Ta₄Hf₄Ba₃O₂₁ (P3c1), temperature: 300, mass of: Ba, mass: 23.0 by Boltzmann equation in r2SCAN, with Ba's mass set to 23 -> average frequency-normalised phonon broadening at 300 K from Boltzmann transport in r2SCAN with a modified mass for one element 4.43 %, relative coherence contribution to the lattice thermal conductivity at 300 K (BTE, r2SCAN, one element's mass changed) 52.06 %, four-phonon scattering fraction for heat-carrying modes at 300 K from the Boltzmann transport equation with r2SCAN and an altered atomic mass for one element 15.2 %, mean free path above which phonons carry half of the heat at 300 K (Boltzmann transport equation, r²SCAN, altered mass for one element) 14.3 nm
Pt3InAs (P-6m2) by r2SCAN+rVV10 -> volumetric mass density 14.48 g/cm^3, energy above the convex hull of competing phases 280 meV per atom, cohesion energy 5.04 eV per atom, DOS at EF 0.50 per eV per atom
MnCu7 (C2/m) by r2SCAN+DMFT at 600 K with a fixed double counting -> sensitivity of the electrical resistivity to a factor-of-ten decrease in the assumed scattering rate 14 %, DMFT power factor in the paramagnetic state at 600 K 10.8 μW/(cm K²), paramagnetic DMFT electronic thermal conductivity at 600 K 22.0 W/(m·K)
FeAcO₃ (Imma) by r2SCAN -> E_f -2.8 eV per atom
AuSi₂P₃ (Cc) by HSEsol -> calculated band-gap energy 0.7 eV
Au₄Pd₂Sr (I4/mmm) by r2SCAN -> calculated band-gap energy 0.0 eV
Ta4GeC3 (P63/mmc), (10-10) surface by r2SCAN+rVV10 -> E_surf 2.5 J m-2
Bi₃TlPt₂ (P3̄m1) by r2SCAN+rVV10 -> shear modulus 9 GPa, Young's modulus E 26 GPa
CuIn2Se3Cl (Cm) by HSE06+D3 -> E_f -0.7 eV per atom
ordered Hf₀.₇₅Zr₀.₂₅C (Cmmm) by r2SCAN -> bulk modulus K 242 GPa
Hf₂Nd₂O₇ pyrochlore by HSE06 (remark: 4f levels left out) -> calculated smallest direct band-gap energy Eg,dir 5.52 eV [experiment: band gap 5.0 eV (single crystal, ultraviolet absorption)]
zircon-type VLuO₄ by r2SCAN+U -> volume per atom 13 Å^3/atom [experiment: volume 12.80 Å³/atom (298 K, diffraction)]
RbB4N4 (P-6m2), wavelength: 1550, thickness: 10 by r2SCAN -> CIELAB red–green component -2, CIE b* 22, C*ab 22, α_sol (flat surface) 61 %, luminous transmittance in daylight (10 nm film) 93 %, hyperbolic window width ΔE 0.79 eV
SnTaS3 (Pnma) by r2SCAN -> total magnetic moment per atom 0.0 μ_B/atom
LiCo2Ga3 (P-3m1), (01-12) surface by r2SCAN -> E_surf 1.2 J m-2
AlLaSrO₄ (I4mm) by r2SCAN -> lattice thermal conductivity along the most conductive direction at 300 K (BTE, r2SCAN) 10.06 W/(m·K)
zircon-type VPrO₄ by Boltzmann equation in the hybrid HSE06 -> fractional contribution of the wave-like channel to κph at T = 300 K (BTE, HSE06 force constants) 3.34 %, lattice thermal conductivity anisotropy ratio κ_max/κ_min at 300 K (BTE, HSE06) 1.33, lowest directional lattice thermal conductivity at 300 K from the Boltzmann transport equation with HSE06 7.88 W/(m·K), mean phonon Γ/ω (HSE06, 300 K) 1.8 %, orientation-averaged phonon thermal conductivity at 300 K calculated with the HSE06 hybrid functional 8.76 W/(m·K)
Ca3Zr4TaN8 (R-3m) by r2SCAN, for the best-conducting or the mean polarisation -> energy of the lowest-lying plasmon mode for the most conducting or the mean polarization 2.02 eV
VCuLi₂Se₂S₂ (Pmn2₁) by r2SCAN -> E_f -0.9 eV per atom
CoFe₂ (C2/m) by r2SCAN -> volumetric mass density 8.22 g/cm^3, energy above the convex hull of competing phases 0 meV per atom, cohesion energy 4.85 eV per atom, DOS at EF 0.31 per eV per atom
La3MnON4 (I4/mcm) by r2SCAN+U -> total magnetic moment per atom 0.0 μ_B/atom
InPtTiLi (F4̄3m) by Boltzmann equation in r2SCAN -> ratio of coherence conductivity κc to total lattice thermal conductivity κL at 300 K (BTE with the r2SCAN functional) 7.77 %, average phonon linewidth-to-frequency ratio at 300 K from the Boltzmann transport equation with r2SCAN 2.85 %
Li6Mg2SnS6 (R-3) by r2SCAN -> E_f -1.4 eV per atom
MgCu4As2 (P42/mnm), start: r²SCAN by G0W0 from r2SCAN -> hot-electron lifetime at 2 eV (G0W0) 11.7 fs, G0W0 electron inelastic mean free path at 2 eV 7.2 nm, G0W0 quasiparticle lifetime of holes 2 eV below the Fermi level 9.4 fs, hole IMFP at 2 eV (G0W0) 2.9 nm, G0W0 electron inelastic mean free path at 5 eV 2.3 nm
Th₂CF₂ (P3̄m1), spin-orbit: if heavy by Ziman's formula (on r2SCAN's electron-phonon coupling, with PBEsol's spin-orbit correction) -> phonon-limited TCR at 300 K (r2SCAN, including any SOC correction) 0.374 % per K
CaB₂O₄-I by r2SCAN+rVV10 -> bulk modulus K 88 GPa
Sn₃Mg₄GeN₈ (Pm) by r2SCAN+rVV10 -> shear modulus 71 GPa, Young's modulus E 183 GPa
Ba9Si12O15(CN2)6N8 (P1) by PBE0 -> volume per atom 16 Å^3/atom
Ba4Re6O19 (I23) by a learned potential, at 300 K with vibrations, on a structure that the potential relaxed and DFT didn't -> mean atomic volume at T = 300 K from a machine-learned force field with lattice vibrations 14.20 Å^3/atom
TiV2Mo6 (P-31m), (10-11) surface by r2SCAN -> workfunction 4.2 eV
PtGa (P63/mmc), (20-21) surface by r2SCAN -> workfunction 4.5 eV
NiCoB₂ (Amm2) by r2SCAN -> E_f -0.3 eV per atom